First-principles data

CoNi3Si8 (Pmmm), +1.5% biaxial strain in the (001) plane, other dimensions held / r2SCAN / calculated bandgap: 0.00 eV
Sn5Si9 (R3m), +2.4% uniaxial strain parallel to [11-20] / PBE / cell volume per atom: 26.0 A^3/atom
Hf4SSe7 (P3m1) / rev-vdW-DF2 / cell volume per atom: 24.5 A^3/atom
GeSi3 (P-4m2), -1.5% biaxial strain in the (100) plane / Tersoff (force field) (remark: without LO-TO splitting) / highest phonon wavenumber at q = 0 (without LO–TO splitting): 539 cm⁻¹; vs lab value: Si0.75Ge0.25 (diamond-type random alloy, Fd-3m): highest zone-centre phonon = 502 cm⁻¹ (film, 300 K, Raman scattering)
HfZr3S2Se6 (Pm), +3% strain along the [010] axis, no transverse cell relaxation / PBE+D3(BJ) / E_strain: 7.555 meV atom⁻¹ / uniaxial stress (+ tensile, − compressive): 3.354 GPa
BaPbTiSnO6 (F-43m), -1.2% uniaxial strain parallel to [001] / LDA / cell volume per atom: 12.6 A^3/atom
MnFePtCo5 (Pmmm), -2% uniaxial strain parallel to [010] / PBE / density of states within about 0.2 eV of the Fermi energy: 1.192 states/eV per atom / spin polarization around the Fermi energy: -44.40 % / largest single-site spin moment (m_max): 3.052 μB / E_strain: 3.740 meV atom⁻¹ / uniaxial stress (+ tensile, − compressive): -5.177 GPa
CdZnS2 (P-4m2), -3% uniaxial strain along [100] / MACE-MPA-0 (machine-learned potential) / lowest zone-center optical phonon frequency (negative if imaginary): 65.40 cm⁻¹
HfZrTi2O8 (Pmm2) / r²SCAN+D3(BJ) (remark: doubtful: it includes the strain energy of another functional's geometry) / enthalpy of formation: -3.46 eV per atom
anti-Ruddlesden-Popper Ca4Sb2O (I4/mmm), -2% biaxial strain parallel to (001) / r2SCAN / cell volume per atom: 25.0 A^3/atom; vs lab value: unstrained Ca4Sb2O (I4/mmm): volume = 25.53 Å³/atom (diffraction)
Mg2AsCl (R3m), +1.5% biaxial strain parallel to (0001) / PET-OMat-S+D3(BJ) (machine-learned potential) / E_strain: 3.335 meV atom⁻¹ / mean in-plane stress σ_∥ (positive = tensile): 1.387 GPa
Cs2ClBr (Fm-3m) / r2SCAN / Poisson's ratio ν_H in the Hill approximation: 0.267 / isotropic aggregate V_P: 2.652 km/s / transverse sound velocity v_t of the polycrystalline aggregate: 1.496 km/s / θ_D from the mean sound velocity: 147.2 K